First-principles data

At the SOGGA level, substitutional Lu on the La site (LuLa) in LaAuBi2 (P4/nmm) (1 out of 8) shows a DOS within ~0.4 eV of EF of 0.430 states/eV per atom.
According to r²SCAN, Al4SnGeTe2 (I-4) has a mean atomic volume of 28.5 Å³ per atom.
According to SevenNet-l3i5 (machine-learned potential), NiTe5 (P2/m) (remark: doubtful: it relaxed to a cell whose proportions differ from the given one's by over 8%) has a mean atomic volume of 30.6 Å³ per atom.
According to WC, Hf3SnO8 (P-43m) (remark: doubtful: it includes the strain energy of another functional's geometry) has a formation energy from the elements of -3.08 eV/atom.
According to BEEF-vdW, the (010) Mg3SSe2 surface (Immm) (film 10.7 angstroms in thickness) has an ionization potential of 5.44 eV.
At the r²SCAN level, the (010) surface of ZrTiPt2Si2 (Pmc21) (22.3 Å film) shows an average nearest-neighbor distance of 2.509 Å, a film thickness t from the outermost nuclear positions of 21.02 Å and a minimum nearest-neighbour distance of 2.366 Å.
According to r²SCAN, Y4RuPt3 (P4/mmm) has a formation energy from the elements of -1.08 eV/atom.
According to EAM (force field), Pt2PdCu3 (P4/mmm) has a mean atomic volume of 13.0 Å³ per atom.
According to HISS+SOC, the (100) LaIr2GeP surface (P4/nmm) (film 6.2 angstroms in thickness) has a computed Eg of 0.00 eV.
At the HSE level, a neutral missing B atom (VB) in Ba2Pd6AuB (R-3m) (40-atom host supercell) shows a DOS within ~0.4 eV of EF of 0.221 states/eV per atom.
At the PET-OMat-S (machine-learned potential) level, mercury(II) selenide (Pmmn) shows a mean atomic volume of 33.8 Å³ per atom. When HgSe (F-43m) is measured, the volume is 28.07 Å³/atom (diffraction).
According to r²SCAN, C substituting for N (next to 3 Al and 1 Ga) in GaAl3N2P2 (Cm) (1 in 8) has a cell parameter a of 13.15 Å, a b-axis lattice constant of 3.436 Å, a unit-cell parameter c of 5.952 Å, an avg. dopant–NN distance (4 neighbors) of 2.004 Å and a per-atom volume change ΔV/V0 of -0.074 %.
At the optB88-vdW level, substitutional In on the Zn site (InZn) (site 4 of 5) in MgZn5S4Se2 (Cm) (1 out of 10) (remark: doubtful: it includes the strain energy of another functional's geometry) shows a substitution energy E_sub of 1.65 eV.
According to r²SCAN, a neutral missing Se atom (VSe) (next to 3 Sn) in TaSn3S4Se4 (P2/m) (24-atom host supercell) has a DOS within ~0.4 eV of EF of 0.251 states/eV per atom.
According to PET-OMat-S (machine-learned potential), the (100) Cr3Pd7 surface (C2/m) (film 13.5 angstroms in thickness) (remark: not the ground state) has a surface energy γ of 1.72 J m⁻².
According to r²SCAN, substitutional Ga on the Si site (GaSi) (site 4 of 4) in CoPd3Si4 (Pm) (1 out of 16) has a cell parameter a of 5.516 Å, a b-axis lattice constant of 3.317 Å, a unit-cell parameter c of 6.094 Å, an avg. dopant–NN distance (8 neighbors) of 2.576 Å and a per-atom volume change ΔV/V0 of 0.316 %.
According to PET-OMat-S+D3(BJ) (machine-learned potential), Sb2SSeTe (Pm) has a B0 of 30 GPa.
According to WC, MgGaAlS3Se (P1) has a direction-averaged hole mass mh (harmonic mean) of 1.283 m_0.
According to GGA-PBEsol, substitutional Hf on the Sc site (HfSc) (6-fold site) in Sc2CoSiGe (C2/m) (1 out of 12) has a substitution energy E_sub of 0.27 eV.
According to r2SCAN+rVV10, the (110) MgRhNiIn surface (F-43m) (film 6.6 angstroms in thickness) has a DOS within ~0.2 eV of EF of 0.431 states/eV per atom.
According to GGA-PBEsol, a neutral missing O atom (VO) (site 2 of 4) in Ti3GeO8 (P-4m2) (48-atom supercell, elemental reference states) has an E_form of 5.16 eV.
According to WC, Mg4Zn2Cd2TeSSe6 (Cm) (remark: doubtful: it includes the strain energy of another functional's geometry) has a Mg2ZnCdSSe3–Mg2ZnCdTeSe3 mixing energy (Cm endmembers as reference) of 0.526 meV/atom.
At the HISS level, a freestanding sheet of Hf3ZrS2Se6 (Pm) (2-layer stack) shows a computed Eg of 1.58 eV.
According to r2SCAN+SOC, VWPt6 (P-6m2) has a DOS within ~0.4 eV of EF of 0.760 states/eV per atom.